First-principles data

compound; symmetry; case; experiment; theory; remark; result
Au2BiCs4P; Amm2, no. 38; -; -; r²SCAN; -; "hole conductivity effective mass (directional harmonic mean) 1.059 mₑ; optical transition energy (median) 3.359 eV"
HfC; Fm-3m; on the lattice of TiC; -; r²SCAN; -; "average nearest-neighbor distance ⟨dNN⟩ 2.166 Å; mean bond length between the Hf site and its 6 nearest neighbours 2.166 Å"
Al10MgO16; R3m, no. 160; -; -; GW (G0W0@r2SCAN); -; calculated bandgap energy 7.6 eV
USbS; I4/mmm; -; -; LDA; -; "mean density of states in a window of roughly ±0.2 eV centred on EF 2.034 states/eV per atom; spin polarisation in the vicinity of the Fermi level 86.30 %; largest local spin magnetic moment μ_spin 2.062 μ_B"
Fe3Sn; Pm-3m, no. 221; -; -; LDA; -; formation energy from the elements 0.2 eV/atom
AuCl3; P21/c; -1.5% uniaxial strain along [100], other dimensions held; -; GW (G0W0@r2SCAN); -; calculated bandgap energy 3.5 eV
CaCd2O3; Cmmm, no. 65; -; -; rev-vdW-DF2; doubtful: it includes the strain energy of another functional's geometry; formation energy from the elements -1.6 eV/atom
indium(II) sulfide (InS); P-3m1, no. 164; -; -; HSE06+D3; -; bulk modulus B0 24 GPa
BaF6RbRh; F-43m, no. 216; -; -; r²SCAN; -; volume 16 Å³/atom
AlV2; Cmcm, no. 63; -; -; r2SCAN+D3(BJ)-ATM; -; volume 14 Å³/atom
HfPtSnTe6; P3m1, no. 156; 3 GPa; -; rev-vdW-DF2; -; calculated bandgap energy 0.0 eV
VMoB2; Amm2; -; -; r²SCAN; -; "mean density of states in a window of roughly ±0.2 eV centred on EF 0.437 states/eV per atom; mean Fermi velocity ⟨vF⟩ 4.696 10⁵ m/s"
C7H5Br2NO2; P-1; -; -; optB88-vdW; -; hole conductivity effective mass (directional harmonic mean) 2.901 mₑ
Al8Fe9In4; P1, no. 1; -; -; HSE06; -; calculated bandgap energy 0.0 eV
NbRb3Se3Te; Cc, no. 9; -; -; HSE06; -; volume 39 Å³/atom
Al2Fe3Ge; P-3m1, no. 164; -; -; LDA; -; net magnetic moment μ 0.1 Bohr magnetons per atom
C9H6FNO3Te; P-1, no. 2; -; -; r2SCAN+D3(BJ)-ATM; -; CBM effective mass 3.15 mₑ
Y5Ga3; P63/mcm; -; Y5Ga3 (P4/ncc): volume 25.85 Å³/atom (diffraction); PBEsol; -; volume 25 Å³/atom
cadmium(II) selenide (CdSe); P3121, no. 152; -; CdSe (P63mc): volume 28.05 Å³/atom (diffraction); Stillinger-Weber (force field); doubtful; volume 27 Å³/atom
Pd3S; Cmcm, no. 63; (010)-plane biaxial strain: -2%; -; PBEsol; -; "mean density of states in a window of roughly ±0.2 eV centred on EF 0.362 states/eV per atom; strain energy Es 6.905 meV/atom; direction-averaged in-plane stress σip (positive for tension) -3.746 GPa"
Au5Mo; P-62m, no. 189; (0001)-plane biaxial strain: +2%; -; EAM (force field); -; volume 17 Å³/atom
antiperovskite InNSc3; Pm-3m, no. 221; -; volume 17.60 Å³/atom (diffraction); PBEsol; -; volume 17 Å³/atom
Cl5Hf2O; I4/mmm, no. 139; (001)-plane biaxial strain: -2%; -; PBEsol; -; "mean density of states in a window of roughly ±0.2 eV centred on EF 0.288 states/eV per atom; strain energy Es 11.78 meV/atom; direction-averaged in-plane stress σip (positive for tension) -3.562 GPa"
LaRh4Si4Sm; Cmmm, no. 65; (010)-plane biaxial strain: -0.5%; -; PBEsol; -; "mean density of states in a window of roughly ±0.2 eV centred on EF 1.255 states/eV per atom; spin polarisation in the vicinity of the Fermi level 65.54 %; direction-averaged in-plane stress σip (positive for tension) -1.435 GPa"